rhombohedral LiSr3Be3B3O9F4 in R3m, No. 160 | r2SCAN | calculated largest energy gap near the Fermi level 5.631 eV | calculated occupied-unoccupied gap 5.631 eV
BaAs2Te2Se6 in P-1, neutral Se vacancy (next to 2 As), 33-atom cell | HSE06 | calculated largest energy gap near the Fermi level 0.638 eV | calculated occupied-unoccupied gap 0.638 eV
monoclinic AcCN2F in P21/m, No. 11, substitutional antimony impurity at the carbon site, 1/6 substitution | HSE06 | calculated largest energy gap near the Fermi level 1.610 eV | calculated occupied-unoccupied gap 1.610 eV | total magnetization of the cell 1 μ_B | highest spin magnetic moment among all atomic sites 0.309 μ_B
monoclinic ordered In0.8Al0.2P0.2Sb0.8 in Cm, No. 8, neutral aluminum antisite on the indium site (site 4 of 4), 30-atom supercell | MN12-SX | calculated largest energy gap near the Fermi level 0.359 eV | calculated occupied-unoccupied gap 0.359 eV
rhombohedral cesium indium bromide (CsInBr3) in R-3, No. 148, neutral interstitial indium, 30-atom supercell | vdW-DF-cx | calculated largest energy gap near the Fermi level 0.460 eV | calculated occupied-unoccupied gap 0.000 eV
stannite Cu2CdSiTe4 in I-42m, As substituting for Te, 1 in 16 | PBEsol | calculated largest energy gap near the Fermi level 0.392 eV | calculated occupied-unoccupied gap 0.000 eV
rhombohedral ordered Sn0.5Ge0.5Se0.25Te0.75 in R3m, No. 160, substitutional lithium impurity at the germanium site (next to 3 Se and 3 Te), 1/8 substitution | rev-vdW-DF2 | calculated largest energy gap near the Fermi level 0.401 eV | calculated occupied-unoccupied gap 0.000 eV
tetragonal ordered Mg0.5Cd0.5SnAs2 in I-4, No. 82, substitutional gold impurity at the cadmium site, 1/8 substitution | HSE06 | calculated largest energy gap near the Fermi level 0.574 eV | calculated occupied-unoccupied gap 0.000 eV
hexagonal SiO2 in P6322, No. 182, substitutional gold impurity at the silicon site, 1/12 substitution | HSE06 | calculated largest energy gap near the Fermi level 3.761 eV | calculated occupied-unoccupied gap 1.863 eV | total magnetization of the cell 3 μ_B | highest spin magnetic moment among all atomic sites 1.035 μ_B [experimental value: undoped SiO2 (phase not stated): band gap = 9.0 eV (300 K)]
orthorhombic calcium vanadium oxide (Ca2VO3) in Immm, No. 71, neutral oxygen monovacancy (site 1 of 2), 36-atom supercell | r2SCAN+D3(BJ) | calculated largest energy gap near the Fermi level 1.862 eV | calculated occupied-unoccupied gap 1.862 eV
orthorhombic ordered Mg0.25Zn0.75S0.25Te0.75 in Amm2, No. 38 | DD-RSH-CAM | calculated largest energy gap near the Fermi level 1.734 eV | calculated occupied-unoccupied gap 1.734 eV
stannite-type Cu2HgSiTe4, substitutional zinc impurity at the mercury site, 1/5 substitution | HSE06 | calculated largest energy gap near the Fermi level 0.964 eV | calculated occupied-unoccupied gap 0.964 eV
In2Al5Sb7 in Imm2 | DD-PBE0 | calculated largest energy gap near the Fermi level 1.361 eV | calculated occupied-unoccupied gap 1.361 eV
hexagonal RbCdCO3F in P-6c2, No. 188, substitutional potassium impurity at the rubidium site, 1/6 substitution | optB88-vdW | calculated largest energy gap near the Fermi level 3.179 eV | calculated occupied-unoccupied gap 3.179 eV [experimental value: undoped RbCdCO3F (P-6c2): band gap = 5.05 eV (powder, 295 K, UV-vis diffuse reflectance)]
β-TeO3, substitutional beryllium impurity at the tellurium site, 1/8 substitution | PBEsol+SOC | calculated largest energy gap near the Fermi level 0.921 eV | calculated occupied-unoccupied gap 0.000 eV [experimental value: undoped TeO3 (R-3c): band gap = 3.1 eV (reanalysis of a published diffuse reflectance spectrum)]
triclinic ordered SrHf0.75Zr0.25O3 in P-1, No. 2 | DD-r2SCANH | calculated largest energy gap near the Fermi level 6.742 eV | calculated occupied-unoccupied gap 6.742 eV
monoclinic AsOF in P21, No. 4, neutral interstitial hydrogen atom, 36-atom supercell | LDA | calculated largest energy gap near the Fermi level 2.177 eV | calculated occupied-unoccupied gap 0.664 eV
chalcopyrite CdSiP2, substitutional lead impurity at the silicon site, 1/8 substitution | HSE12 | calculated largest energy gap near the Fermi level 2.268 eV | calculated occupied-unoccupied gap 2.268 eV [experimental value: undoped CdSiP2 (chalcopyrite, I-42d): band gap = 2.2 eV (298 K)]
MgPb2SnSe4 in P-1, neutral Se vacancy (next to 1 Mg, 3 Pb and 2 Sn), 32-atom cell | HSEsol | calculated largest energy gap near the Fermi level 0.724 eV | calculated occupied-unoccupied gap 0.724 eV
B5N2PAs2 in Cm | GFN1-xTB (tight binding) | calculated largest energy gap near the Fermi level 1.795 eV | calculated occupied-unoccupied gap 1.795 eV
triclinic ordered ZnS0.5Se0.5 in P1, No. 1, substitutional cadmium impurity at the zinc site (site 3 of 8), 1/16 substitution | B3LYP | calculated largest energy gap near the Fermi level 2.684 eV | calculated occupied-unoccupied gap 2.684 eV
rhombohedral sodium yttrium thallium bromide (Na2YTlBr6) in R3, No. 146, neutral yttrium monovacancy, 40-atom supercell | MS0 | calculated largest energy gap near the Fermi level 3.316 eV | calculated occupied-unoccupied gap 0.000 eV
monoclinic Sr6SeTe5 in C2/m, No. 12, neutral strontium monovacancy (site 1 of 2), 36-atom supercell | HSE06 (remark: doubtful: the moment doesn't fit the electron count, so bands are partly filled on this k-mesh) | calculated largest energy gap near the Fermi level 2.409 eV | calculated occupied-unoccupied gap 0.000 eV | total magnetization of the cell 1.609 μ_B | highest spin magnetic moment among all atomic sites 0.275 μ_B
trigonal PbB2O3F2 in P31m, No. 157, neutral interstitial copper atom, 24-atom supercell | r2SCAN50 | calculated largest energy gap near the Fermi level 4.260 eV | calculated occupied-unoccupied gap 3.012 eV | total magnetization of the cell 1 μ_B | highest spin magnetic moment among all atomic sites 0.385 μ_B
monoclinic Gd2O3 in C2/m, No. 12 | B3PW91 | calculated largest energy gap near the Fermi level 5.401 eV | calculated occupied-unoccupied gap 5.401 eV | highest spin magnetic moment among all atomic sites 6.837 μ_B [experimental value: optical gap = 5.1 eV (roughly, at an unstated temperature, by electron energy-loss spectroscopy, on a thinned polycrystal)]
CdZnTe2 in P1, Cu substituting for Zn (site 1 of 3), 1 in 6 | HSE06 | calculated largest energy gap near the Fermi level 1.603 eV | calculated occupied-unoccupied gap 0.000 eV
orthorhombic ZnP2O4H4 in Pmma, No. 51, substitutional chlorine impurity at the oxygen site (2-fold site), 1/16 substitution | HISS | calculated largest energy gap near the Fermi level 3.274 eV | calculated occupied-unoccupied gap 2.373 eV | total magnetization of the cell 1 μ_B | highest spin magnetic moment among all atomic sites 0.131 μ_B
trigonal yttrium scandium indium nitride (YSc3In2N6) in P3m1, No. 156, substitutional oxygen impurity at the nitrogen site (site 1 of 6), 1/24 substitution | LDA | calculated largest energy gap near the Fermi level 0.426 eV | calculated occupied-unoccupied gap 0.000 eV
trigonal ordered In0.25Al0.75P0.5As0.5 in P3m1, No. 156, neutral arsenic monovacancy (next to 4 Al), 32-atom supercell | B3PW91 (remark: doubtful) | calculated largest energy gap near the Fermi level 0.615 eV | total magnetization of the cell 0.500 μ_B | highest spin magnetic moment among all atomic sites 0.044 μ_B
triclinic indium gallium antimonide (InGa6Sb7) in P1, No. 1 | r2SCAN | calculated largest energy gap near the Fermi level 0.324 eV | calculated occupied-unoccupied gap 0.324 eV
orthorhombic Ag2CdSiS4 in Pmn21, No. 31, substitutional bismuth impurity at the silicon site, 1/4 substitution | HSE06 | calculated largest energy gap near the Fermi level 1.257 eV | calculated occupied-unoccupied gap 0.656 eV | total magnetization of the cell 1 μ_B | highest spin magnetic moment among all atomic sites 0.190 μ_B [experimental value: undoped Ag2CdSiS4 (Pmn21): band gap = 2.56 eV (powder, diffuse reflectance)]
cubic LiNbOsSn intermetallic in F-43m, No. 216 | HSE06 | calculated largest energy gap near the Fermi level 0.898 eV | calculated occupied-unoccupied gap 0.898 eV